First-principles data

Within r2SCAN, Zr<sub>6</sub>MnTe<sub>2</sub> (zirconium manganese telluride) (P-62m) is found to have a density of states within about 0.2 eV of the Fermi level of 0.586 states/eV per atom, a spin polarisation near the Fermi level of -7.57 % and a largest spin moment on one atom of 2.515 μB.
orthorhombic NiGe (+0.8% uniaxial strain along [100]) was studied in LDA, where its density of states within about 0.2 eV of the Fermi level equals 0.304 states/eV per atom.
Within rev-vdW-DF2, CrPtTe<sub>4</sub> (chromium platinum telluride) (P2/m) (at 4 GPa) is found to have a density of states within about 0.2 eV of the Fermi level of 0.360 states/eV per atom, a spin polarisation near the Fermi level of 13.08 % and a largest spin moment on one atom of 2.751 μB.
NbTe<sub>2</sub> (niobium telluride) (R3m) (on the lattice of MoTe2) was studied in rVV10, where its density of states within about 0.2 eV of the Fermi level equals 1.069 states/eV per atom and its mean Fermi velocity equals 2.099 10⁵ m/s.
Pb3Si (R3m) was studied in PBE, where its density of states within about 0.2 eV of the Fermi level equals 0.296 states/eV per atom, its shear modulus (Hill average) equals 11.64 GPa, its Young's modulus (Hill average) equals 31.11 GPa, its elastic constant C11 equals 47.43 GPa, its elastic constant C12 equals 23.64 GPa and its elastic constant C13 equals 22.55 GPa.
Within PBE+D3(BJ), MoPtSe<sub>4</sub> (molybdenum platinum selenide) (P-6m2) is found to have a density of states within about 0.2 eV of the Fermi level of 0.524 states/eV per atom.
Within SCAN, intermetallic W<sub>7</sub>Mo (C2/m) is found to have a density of states within about 0.2 eV of the Fermi level of 0.436 states/eV per atom.
AuGaSTe (R3m) was studied in revTPSS, where its density of states within about 0.2 eV of the Fermi level equals 0.123 states/eV per atom.
CoPt<sub>2</sub>NiSi<sub>4</sub> (cobalt platinum nickel silicide) (Pm) (-1% uniaxial strain along [001]) was studied in PBEsol, where its density of states within about 0.2 eV of the Fermi level equals 0.255 states/eV per atom, its energy relative to the unstrained cell equals 0.900 meV/atom and its uniaxial stress, positive in tension equals -2.124 GPa.
Within PW91, Sn2GeSi (Pmm2) (remark: doubtful) is found to have a density of states within about 0.2 eV of the Fermi level of 0.078 states/eV per atom.
delta-WN (P-6m2) was studied in PBE, where its density of states within about 0.2 eV of the Fermi level equals 0.513 states/eV per atom and its mean Fermi velocity equals 7.091 10⁵ m/s.
Within PBE, MgHfB<sub>4</sub> (magnesium hafnium boride) (Pmmm) is found to have a density of states within about 0.2 eV of the Fermi level of 0.222 states/eV per atom.
intermetallic NiCu (P-6m2) (-2% biaxial strain in the (0001) plane) was studied in LDA (remark: doubtful), where its density of states within about 0.2 eV of the Fermi level equals 1.172 states/eV per atom.
Within SCAN, intermetallic CoCu (P-6m2) is found to have a density of states within about 0.2 eV of the Fermi level of 0.478 states/eV per atom, a mean Fermi velocity of 5.673 10⁵ m/s, a spin polarisation near the Fermi level of -39.40 % and a largest spin moment on one atom of 1.911 μB.
intermetallic Ag<sub>3</sub>Cu<sub>3</sub>Sn<sub>2</sub> (Pm) (+1.5% biaxial strain in the (001) plane, other dimensions held) was studied in r2SCAN, where its density of states within about 0.2 eV of the Fermi level equals 0.231 states/eV per atom.
Within rSCAN, CsLaIrO<sub>4</sub> (cesium lanthanum iridium oxide) (I4mm) is found to have a density of states within about 0.2 eV of the Fermi level of 0.680 states/eV per atom.
Within optB86b-vdW, WVGe<sub>2</sub>Si<sub>2</sub> (P4/mmm) (-2% biaxial strain in the (001) plane) is found to have a density of states within about 0.2 eV of the Fermi level of 0.346 states/eV per atom, an energy relative to the unstrained cell of 14.27 meV/atom and a mean in-plane stress, positive in tension of -8.218 GPa.
Within PBEsol, intermetallic Lu<sub>2</sub>Ni<sub>2</sub>In (P4/mbm) is found to have a density of states within about 0.2 eV of the Fermi level of 0.635 states/eV per atom.
Within PBE, intermetallic BaMg<sub>2</sub>Pb<sub>2</sub> (P4/nmm) (+1.5% biaxial strain in the (001) plane, other dimensions held) (remark: doubtful) is found to have a density of states within about 0.2 eV of the Fermi level of 0.272 states/eV per atom.
intermetallic W<sub>3</sub>Mo<sub>5</sub> (C2/m) was studied in LDA, where its density of states within about 0.2 eV of the Fermi level equals 0.529 states/eV per atom.
Within PBEsol, TiAl (P-6m2) (at 4 GPa) is found to have a density of states within about 0.2 eV of the Fermi level of 1.204 states/eV per atom and a mean Fermi velocity of 3.017 10⁵ m/s.
Cd<sub>3</sub>GeS<sub>4</sub> (R3m) was studied in r2SCAN, where its density of states within about 0.2 eV of the Fermi level equals 0.068 states/eV per atom.
intermetallic Fe<sub>2</sub>Co<sub>3</sub>Ni<sub>3</sub> (P4mm) (-1.5% uniaxial strain along [110]) was studied in PBEsol, where its density of states within about 0.2 eV of the Fermi level equals 0.816 states/eV per atom, its spin polarisation near the Fermi level equals -55.22 %, its largest spin moment on one atom equals 2.655 μB, its energy relative to the unstrained cell equals 2.383 meV/atom and its uniaxial stress, positive in tension equals -4.475 GPa.
Pd was studied in LDA, where its density of states within about 0.2 eV of the Fermi level equals 2.061 states/eV per atom, its mean Fermi velocity equals 3.061 10⁵ m/s, its shear modulus (Hill average) equals 57.05 GPa, its Young's modulus (Hill average) equals 157.8 GPa, its elastic constant C11 equals 270.8 GPa and its elastic constant C12 equals 203.1 GPa. As measured, it has a shear modulus of 43.6 GPa (fcc), a Young's modulus of 117 GPa (cold worked), a C11 of 227.1 GPa (cubic, single crystal) and a C12 of 176.1 GPa (0 K, low-temperature limit).